Computed values

- rock-salt VC in Fm-3m, no. 225, +2% biaxial (001) strain at constant perpendicular cell length: GGA-PBEsol (remark: without LO-TO splitting) maximum zone-center phonon frequency (no LO-TO splitting) 570 cm^-1
- LaYSc2O6 in P-3m1, no. 164: MACE-MPA-0 (machine-learned potential) (remark: without LO-TO splitting) maximum zone-center phonon frequency (no LO-TO splitting) 676 cm^-1
- rock-salt InN in Fm-3m, no. 225, lattice parameters set to HfN values: GGA-PBEsol (remark: without LO-TO splitting) maximum zone-center phonon frequency (no LO-TO splitting) 381 cm^-1; vs experiment: InN (F-43m): highest zone-centre phonon 457 cm⁻¹ (film, Raman scattering)
- zinc-blende ZnSe in F-43m, +1.5% biaxial strain in the (001) plane: Stillinger-Weber (force field) (remark: without LO-TO splitting) maximum zone-center phonon frequency (no LO-TO splitting) 336 cm^-1; vs experiment: unstrained ZnSe (zincblende, F-43m): highest zone-centre phonon 207 cm⁻¹ (Raman scattering)
- MgZr11Si8 in P4/m, no. 83: PET-OMat-S (machine-learned potential) (remark: without LO-TO splitting) maximum zone-center phonon frequency (no LO-TO splitting) 399 cm^-1
- NbN in Fm-3m, no. 225: MACE-MPA-0 (machine-learned potential) (remark: without LO-TO splitting) maximum zone-center phonon frequency (no LO-TO splitting) 363 cm^-1
- MgZn3O4 in P3m1, -1.2% biaxial strain in the (11-20) plane: PET-OMat-S (machine-learned potential) (remark: without LO-TO splitting) maximum zone-center phonon frequency (no LO-TO splitting) 579 cm^-1
- TiSiC2 in R3m, no. 160, under uniaxial strain of +2% in the [0001] direction, other dimensions fixed: PET-OMat-S (machine-learned potential) (remark: without LO-TO splitting) maximum zone-center phonon frequency (no LO-TO splitting) 706 cm^-1
- TiPt2NiSi4 in Pm, no. 6: PET-OMat-S (machine-learned potential) (remark: without LO-TO splitting) maximum zone-center phonon frequency (no LO-TO splitting) 400 cm^-1
- Sc2InN3 in P-3m1, no. 164: SevenNet-l3i5 (machine-learned potential) (remark: without LO-TO splitting) maximum zone-center phonon frequency (no LO-TO splitting) 619 cm^-1
- Hf4VN5 in R-3m, no. 166: PET-OMat-S (machine-learned potential) (remark: without LO-TO splitting) maximum zone-center phonon frequency (no LO-TO splitting) 545 cm^-1
- RuCo2NiSi8 in R3m, no. 160: MACE-MPA-0 (machine-learned potential) (remark: without LO-TO splitting) maximum zone-center phonon frequency (no LO-TO splitting) 350 cm^-1
- Al2Cu in P-3m1, no. 164: EAM (force field) (remark: doubtful: it relaxed to a cell whose proportions differ from the given one's by over 8%; without LO-TO splitting) maximum zone-center phonon frequency (no LO-TO splitting) 277 cm^-1
- δ-HfN: r²SCAN (remark: without LO-TO splitting) maximum zone-center phonon frequency (no LO-TO splitting) 501 cm^-1
- TiMoCoAl in Pmmm, no. 47, biaxial ε∥ = +1.5%, (010) plane: GGA-PBE (remark: without LO-TO splitting) maximum zone-center phonon frequency (no LO-TO splitting) 367 cm^-1
- BN in P-6m2, no. 187, biaxial ε∥ = -0.8%, (0001) plane: DFT-LDA (remark: without LO-TO splitting) maximum zone-center phonon frequency (no LO-TO splitting) 1442 cm^-1; vs experiment: unstrained BN (hexagonal, AA' stacking, P63/mmc): highest zone-centre phonon 1366 cm⁻¹ (Raman spectroscopy)
- ScCu2InO4 in P-3m1: DFT-LDA (remark: without LO-TO splitting) maximum zone-center phonon frequency (no LO-TO splitting) 764 cm^-1
- NiSi in Pmmn, no. 59, at 8 GPa: GFN1-xTB (tight binding) (remark: doubtful: it relaxed to a cell whose proportions differ from the given one's by over 8%; without LO-TO splitting) maximum zone-center phonon frequency (no LO-TO splitting) 355 cm^-1; vs experiment: NiSi (Pnma): highest zone-centre phonon 398 cm⁻¹ (film, Raman scattering at room temperature)
- Al3PAs2 in P6_3mc, no. 186: GFN1-xTB (tight binding) (remark: without LO-TO splitting) maximum zone-center phonon frequency (no LO-TO splitting) 429 cm^-1
- ordered In0.75Ga0.25Se0.75S0.25 in P3m1, no. 156, biaxial ε∥ = +3%, (0001) plane: r²SCAN+rVV10 (remark: without LO-TO splitting) maximum zone-center phonon frequency (no LO-TO splitting) 265 cm^-1
- SrCdZnAs2 in P3m1, no. 156, biaxial ε∥ = +1%, (0001) plane: r²SCAN+D4 (remark: without LO-TO splitting) maximum zone-center phonon frequency (no LO-TO splitting) 186 cm^-1
- ordered Sn0.375Si0.625 in P-43m, no. 215, -2.4% axial strain in the [111] direction: GFN1-xTB (tight binding) (remark: without LO-TO splitting) maximum zone-center phonon frequency (no LO-TO splitting) 454 cm^-1
- MgCd2Zn3O6 in C222: SevenNet-0 (machine-learned potential) (remark: without LO-TO splitting) maximum zone-center phonon frequency (no LO-TO splitting) 509 cm^-1
- Li3TaO4 in Pmn2_1, no. 31: GGA-PBEsol (remark: without LO-TO splitting) maximum zone-center phonon frequency (no LO-TO splitting) 834 cm^-1
- MoSTe in F-43m: GGA-PBE (remark: without LO-TO splitting) maximum zone-center phonon frequency (no LO-TO splitting) 418 cm^-1
- anatase-type ZrO2 in I41/amd, +3% uniaxial strain along [001]: GGA-PBEsol (remark: without LO-TO splitting) maximum zone-center phonon frequency (no LO-TO splitting) 628 cm^-1; vs experiment: unstrained ZrO2 (monoclinic, P21/c): highest zone-centre phonon 753 cm⁻¹ (powder, Raman spectroscopy)
- ScAsSe2Te in R3m, no. 160: PBE+D3(BJ) (remark: without LO-TO splitting) maximum zone-center phonon frequency (no LO-TO splitting) 271 cm^-1
- SnSb2Te4, 2D slab: GGA-PBE (remark: without LO-TO splitting) maximum zone-center phonon frequency (no LO-TO splitting) 163 cm^-1
- greenockite (CdS), [0001], [1-100] shear strain component = +4.5%: Stillinger-Weber (force field) (remark: without LO-TO splitting) maximum zone-center phonon frequency (no LO-TO splitting) 386 cm^-1; vs experiment: CdS (F-43m): highest zone-centre phonon 246 cm⁻¹ (film, 4.1 nm, 100 K, in situ resonant Raman)
- rock-salt TiN in Fm-3m, no. 225, biaxial ε∥ = +3.6%, (001) plane: GFN1-xTB (tight binding) (remark: without LO-TO splitting) maximum zone-center phonon frequency (no LO-TO splitting) 356 cm^-1
- Ba2TiPbO6 in P4/mmm, no. 123: SevenNet-l3i5 (machine-learned potential) (remark: without LO-TO splitting) maximum zone-center phonon frequency (no LO-TO splitting) 628 cm^-1
- In2CO in P3m1, no. 156: SevenNet-l3i5 (machine-learned potential) (remark: without LO-TO splitting) maximum zone-center phonon frequency (no LO-TO splitting) 593 cm^-1